DFT results

The (10-11) surface of Mn-Ga compound Mn3Ga4 (R-3m, #166) (thickness t = 10.6 Å) was studied in HISS, where its theoretical electronic band gap equals 0.0 eV.
the Sc-Zr-Ru compound ScZr3Ru4 (R-3m, #166) was studied in vdW-DF-C09 (remark: doubtful: it includes the strain energy of another functional's geometry), where its heat of formation equals -0.7 eV/atom.
The (010) surface of Ag-Al compound Ag5Al (Cmmm, #65) (thickness t = 18.1 Å) was studied in LDA, where its theoretical electronic band gap equals 0.0 eV.
Within PET-OMat-S (machine-learned potential), a substitutional K impurity at the Ba site (site 2 of 2) in barium antimonide BaSb (P-62m, #189) (1 out of 18) is found to have a ΔE_sub of 1.4 eV.
Within PBEsol, the (110) surface of Ir-Co-Ga compound IrCo2Ga (F-43m, #216) (thickness t = 6.2 Å) is found to have a total magnetic moment per atom of 0.9 Bohr magnetons per atom.
Within MACE-MPA-0 (machine-learned potential), the U-Ir-Ga compound U2Ir2Ga (P4/mbm, #127) is found to have a G_VRH of 35.74 GPa, a polycrystalline Young's modulus (Hill) of 99.25 GPa, a C11 of 181.1 GPa, a C12 of 124.1 GPa, a C13 of 135.5 GPa and a C33 of 182.6 GPa.
Within LDA+SOC, Li substituting for Cu (site 1 of 2) in Ag3Cu4 (R3) (25% Li) is found to have an electronic density of states near the Fermi level (within about 0.4 eV) of 0.280 states/eV per atom.
The (10-10) surface of ordered TaW4.5Mo0.5 (P-3m1, #164) (thickness t = 3.9 Å) was studied in PBEsol, where its electronic density of states near the Fermi level (within about 0.2 eV) equals 0.890 states/eV per atom.
The (101) surface of Ba-Mg-Au compound BaMgAu (P4/nmm, #129) (thickness t = 11.9 Å) was studied in LDA, where its work function Φ equals 3.5 eV.
A neutral Si vacancy (site 2 of 2) in strontium lanthanum ruthenium silicide SrLaRu2Si2 (P4mm, #99) (calculated in a cell of 24 atoms) was studied in BEEF-vdW, where its electronic density of states near the Fermi level (within about 0.4 eV) equals 0.653 states/eV per atom.
Within HSE06, HfZr3CN3 (P4mm, #99) is found to have an electronic density of states near the Fermi level (within about 0.4 eV) of 0.249 states/eV per atom.
Within r²SCAN, a neutral Sc-on-Rh antisite (site 1 of 3) in La2ScRh4P3 (P-4m2) (30-atom cell, from the pure elements) is found to have an E_f of 0.0 eV.
A 2D sheet of HPbOI (C2/m, #12) (1-layer slab) was studied in LDA, where its cleavage energy equals 0.5 J/m².
The (100) surface of ordered Mg0.2Cd0.4Hg0.4Se (I-4m2, #119) (thickness t = 8.6 Å) was studied in HSE06, where its E_vac − E_CBM equals 4.3 eV.
The (0001) surface of Ag-Cu compound Ag8Cu (R-3, #148) (thickness t = 13.8 Å) was studied in HSE06, where its electronic density of states near the Fermi level (within about 0.2 eV) equals 0.279 states/eV per atom.
3R-copper gallium oxide was studied in r²SCAN0, where its theoretical largest energy gap near the Fermi level equals 3.657 eV and its theoretical E_LUMO − E_HOMO equals 3.657 eV. Experimentally, it has a band gap of 2.55 eV (powder, optical absorption).